Calculated properties

HSE06 predicts that rhombohedral MgPb3S2Se2 (R3m) has a calculated lowest direct bandgap of 1.012 eV and an orientationally averaged effective hole mass (harmonic average) of 0.190 m_e. HSE06 predicts that rhombohedral InGa4P2Sb3 (R3m) (on the lattice of InGa4P2As3) (remark: doubtful) has a calculated lowest direct bandgap of 0.314 eV. TASK gives trigonal Al2In3Ga3N8 (P3m1) a calculated lowest direct bandgap of 1.088 eV. M05-2X gives monoclinic Cd2Zn4SOTe4 (C2) a calculated lowest direct bandgap of 3.313 eV. PBEsol0 gives orthorhombic InAl2As3 (Imm2) (at 1 GPa) a calculated lowest direct bandgap of 2.548 eV. r²SCAN gives monoclinic In2AlGaSe4 (Cm) a calculated lowest direct bandgap of 1.220 eV. HSE06 gives KScPo2 (P63/mmc) a calculated lowest direct bandgap of 1.937 eV. In experiments on MgTe (F-43m), the band gap is 3.5 eV (quoted in the Experimental column of Table 1). DSH predicts that zinc-blende MgTe has a calculated lowest direct bandgap of 3.733 eV. DD-r²SCANH predicts that CuInSiSe4 (I-4) has a calculated lowest direct bandgap of 2.273 eV. GW (G₀W₀@HSE06) gives orthorhombic GaScIn2N4 (Cmmm) a calculated lowest direct bandgap of 1.999 eV. HSE06+D3 gives orthorhombic SiHF3 (Cmc2_1) a calculated lowest direct bandgap of 10.13 eV. mTASK gives LaMoN3 (Pmc21) (+1.6% uniaxial strain along [010]) a calculated lowest direct bandgap of 2.121 eV. HSE06 gives tetragonal MgCd4Se5 (I-4m2) (on the lattice of MgCd4S5) a calculated lowest direct bandgap of 2.208 eV. SCAN gives LaYMo2N6 (Pm) (+2.4% uniaxial strain along [001], other dimensions held) a calculated lowest direct bandgap of 1.465 eV. MS0 gives trigonal Sn2TiS2Se4 (P-3m1) a calculated lowest direct bandgap of 0.446 eV. r²SCAN0 predicts that trigonal Al6P3AsSb2 (P3m1) has a calculated lowest direct bandgap of 2.243 eV. DSH gives monoclinic Sc2Te2Se (Cc) (+1.5% shear strain between [010] and [001]) a calculated lowest direct bandgap of 1.541 eV. HISS gives rhombohedral SnB2TiO6 (R-3) (+1.6% biaxial strain in the (11-20) plane, other dimensions held) a calculated lowest direct bandgap of 3.935 eV. DD-RSH-CAM gives ScTaO4 (I-4m2) (-0.75% uniaxial strain along [001]) a calculated lowest direct bandgap of 5.487 eV. vdW-DF3-opt1 predicts that rhombohedral LaIrH6 (R-3m) (+2.4% biaxial strain in the (11-20) plane, other dimensions held) has a calculated lowest direct bandgap of 2.855 eV. r²SCAN predicts that ScAlN2 (P3m1) has a calculated lowest direct bandgap of 3.562 eV. B3PW91 predicts that tetragonal NaKS (P4/nmm) has a calculated lowest direct bandgap of 3.336 eV. PBEsol predicts that tetragonal CsSrH2F (P4/mmm) (+2% biaxial strain in the (001) plane) has a calculated lowest direct bandgap of 2.507 eV. LDA predicts that monoclinic CaMg3Se4 (Cm) (-1.2% uniaxial strain along [010]) has a calculated lowest direct bandgap of 2.345 eV. r²SCAN gives orthorhombic SnGeO4 (Cmmm) (+1.5% biaxial strain in the (001) plane) a calculated lowest direct bandgap of 1.602 eV. r²SCAN-L predicts that tetragonal Ge3Si (P-4m2) (+1.5% uniaxial strain along [001]) has a calculated lowest direct bandgap of 0.821 eV. DSH predicts that Ca3MgPBiI2 (Pm) has a calculated lowest direct bandgap of 1.373 eV. DD-RSH-CAM gives KSnP (R3m) a calculated lowest direct bandgap of 1.515 eV. B3PW91 gives trigonal MgCd5Se4Te2 (P31m) a calculated lowest direct bandgap of 1.921 eV. RS-DDH predicts that monoclinic GeClBr (C2/m) (at 4 GPa) has a calculated lowest direct bandgap of 3.219 eV. HSE06 gives tetragonal Cu2ZnGeTe4 (I-42m) a calculated lowest direct bandgap of 0.573 eV. HSE06 gives B5N4Sb (I-4) a calculated lowest direct bandgap of 3.972 eV and an orientationally averaged effective hole mass (harmonic average) of 0.828 m_e.